{"compound": "Sn3GeHf2N8", "space_group": "Pm", "method": "GLLB-SC", "remark": "doubtful", "m_h* (harmonic average over directions) [m_e]": 1.708}
{"compound": "CdZnO2", "space_group": "Cm", "system": "(010) slab, film 5.1 angstroms in thickness", "method": "hybrid DFT (HSE06)", "computed E_g^dir [eV]": 2.412}
{"compound": "zincblende silicon carbide", "method": "non-SCC DFTB (tight binding)", "atomic volume [Å3/atom]": 11, "experiment": "volume = 10.35 Å³/atom (diffraction)"}
{"compound": "Ge2Si", "space_group": "Imma", "system": "(100) surface, 4.0 Å film, hydrogen-capped", "method": "DFT (r2SCAN)", "slab thickness between the outermost non-H nuclei [Å]": 2.020, "d_min (non-H atoms only) [Å]": 2.336}
{"compound": "zincblende gallium arsenide", "space_group": "F-43m", "method": "HSE06@PBE", "computed maximum gap around the Fermi energy [eV]": 1.234, "computed energy gap between occupied and unoccupied states [eV]": 1.234, "experiment": "band gap = 1.4 eV (300 K)"}
{"compound": "WMo3S8", "space_group": "P-6m2", "method": "PBE+D3(BJ)", "formation energy per atom [eV atom⁻¹]": -1.0}
{"compound": "In3PSb2", "space_group": "I-4m2", "system": "(100) slab, film 9.1 angstroms in thickness", "method": "PET-OMAD-S (machine-learned potential)", "surface energy per unit area [J/m2]": 0.5}
{"compound": "IrCo2Ni", "space_group": "Pmmm", "system": "(110) slab, film 8.4 angstroms in thickness", "method": "PW91", "remark": "not the ground state", "surface energy per unit area [J/m2]": 2.3}
{"compound": "Au", "space_group": "Im-3m", "system": "(111) surface, 17.8 Å film", "method": "DFT-PBEsol", "surface energy per unit area [J/m2]": 1.2, "experiment": "Au (fcc, Fm-3m): mean surface energy = 1.4 J/m²"}
{"compound": "zinc-blende ZnSe", "space_group": "F-43m", "system": "(110) surface, 8.0 Å film", "method": "HSE06@PBE", "ionisation energy [eV]": 6.4, "experiment": "ionisation energy = 6.82 eV ((110) face, photothreshold)"}
{"compound": "HfIrSi2", "space_group": "Pmn2_1", "method": "PET-OMat-S (machine-learned potential)", "polycrystalline shear modulus in the Voigt-Reuss-Hill approximation [GPa]": 53.89, "modulus of elasticity (Hill average) [GPa]": 146.6}
{"compound": "ZrSnS4", "space_group": "P-3m1", "system": "arsenic at the sulfur position (site 2 of 4), site fraction 1/24", "method": "SevenNet-l3i5+D3(BJ) (machine-learned potential)", "substitution energy [eV]": 1.4}
{"compound": "TlBi2", "space_group": "P6/mmm", "system": "(11-20) slab, film 5.8 angstroms in thickness", "method": "PET-OMAD-S (machine-learned potential)", "surface energy per unit area [J/m2]": 0.3}
{"compound": "CaLaIn2", "space_group": "I4/mmm", "method": "DFT-PBEsol", "theoretical density [g/cc]": 5.965, "mean NN distance [Å]": 3.227, "unit cell dimension a [Å]": 7.194, "c lattice constant [Å]": 8.790, "mean nearest-neighbour (NN) distance of calcium for a coordination number of 12 [Å]": 3.474, "mean nearest-neighbour (NN) distance of lanthanum for a coordination number of 12 [Å]": 3.462}
{"compound": "potassium tantalate", "space_group": "Pm-3m", "system": "neutral missing potassium atom, relative to the pure elements, supercell of 35 atoms", "method": "DFT (r2SCAN)", "formation energy E_f [eV]": 4.9}
{"compound": "TiO2", "space_group": "Imma", "system": "V substituting for Ti, under +3% of biaxial strain in the (100) plane, 1 in 10", "method": "DFT-PBEsol", "computed maximum gap around the Fermi energy [eV]": 1.974, "computed energy gap between occupied and unoccupied states [eV]": 0.000, "experiment": "undoped TiO2 (phase not stated): band gap = 3.05 eV (at T above 800 K)"}
{"compound": "α-tin monoxide", "space_group": "P4/nmm", "system": "2D slab, 5-layer", "method": "PBEsol+D3(BJ)", "ionisation energy [eV]": 4.2, "experiment": "SnO (P4/nmm): ionisation energy = 4.65 eV (film, p-type, measured in air, photoelectron spectroscopy in air)"}
{"compound": "zincblende indium phosphide", "space_group": "F-43m", "system": "(110) slab, film 4.2 angstroms in thickness", "method": "DFT-PBE", "computed electronic band gap [eV]": 1.8, "experiment": "bulk InP (zincblende, F-43m): band gap = 1.34 eV (300 K, direct)"}
{"compound": "Sc2BiSbSe4Te2", "space_group": "Cm", "system": "2D slab, 1-layer", "method": "PBE+D3(BJ)", "mean NN distance [Å]": 2.800, "thickness between the outermost atoms [Å]": 6.743, "unit cell dimension a [Å]": 4.024, "unit-cell parameter b [Å]": 6.968}
{"compound": "Si2GeC", "space_group": "P3m1", "method": "DFT (r2SCAN)", "density of states within about 0.4 eV of the Fermi energy [states/eV per atom]": 0.188}
{"compound": "CuPt-ordered GaAlAs2", "system": "(11-20) slab, film 8.1 angstroms in thickness", "method": "DFT (r2SCAN)", "CBM depth below vacuum [eV]": 4.0}
{"compound": "SnSi2Ge3", "space_group": "P3m1", "method": "DFT-PBE", "remark": "doubtful", "density of states within about 0.2 eV of the Fermi energy [states/eV per atom]": 0.050}
{"compound": "TiMo7", "space_group": "Cmmm", "method": "DFT-PBEsol", "formation energy per atom [eV atom⁻¹]": -0.1}
{"compound": "SnSiO4", "space_group": "P21", "method": "DFT-PBEsol", "formation energy per atom [eV atom⁻¹]": -2.1}